{"compound": "rhombohedral Zn2InGa3O8", "space_group": "R-3m", "method": "DFT-r2SCAN", "E_f [eV atom⁻¹]": -2.0}
{"compound": "In4PAs2Sb", "space_group": "Cm", "method": "DFT-PBEsol", "E_f [eV atom⁻¹]": -0.1}
{"compound": "hexagonal LaNiAl", "space_group": "P-62m", "method": "DFT-PBE", "E_f [eV atom⁻¹]": -0.5}
{"compound": "cubic perovskite cesium lead iodide", "method": "DFT-r2SCAN", "E_f [eV atom⁻¹]": -1.3, "observed": "CsPbI3 (Pnma): formation enthalpy -538.9 kJ/mol (solution calorimetry in DMSO)"}
{"compound": "cotunnite-type SnCl2", "space_group": "Pnma", "method": "PET-MAD-S 1.6 (machine-learned potential)", "remark": "doubtful: it includes the strain energy of another functional's geometry", "E_f [eV atom⁻¹]": -1.1, "observed": "formation enthalpy -325.1 kJ/mol (298 K, tabulated standard enthalpy of formation)"}
{"compound": "trigonal CdPbTe2", "space_group": "P3m1", "method": "RPBE", "E_f [eV atom⁻¹]": -0.4}
{"compound": "rhombohedral YSc2AlN4", "space_group": "R3m", "method": "DFT-PBE", "E_f [eV atom⁻¹]": -1.5}
{"compound": "AuAlNI", "space_group": "R3m", "method": "PET-OMat-S (machine-learned potential)", "remark": "doubtful: it includes the strain energy of another functional's geometry", "E_f [eV atom⁻¹]": -0.2}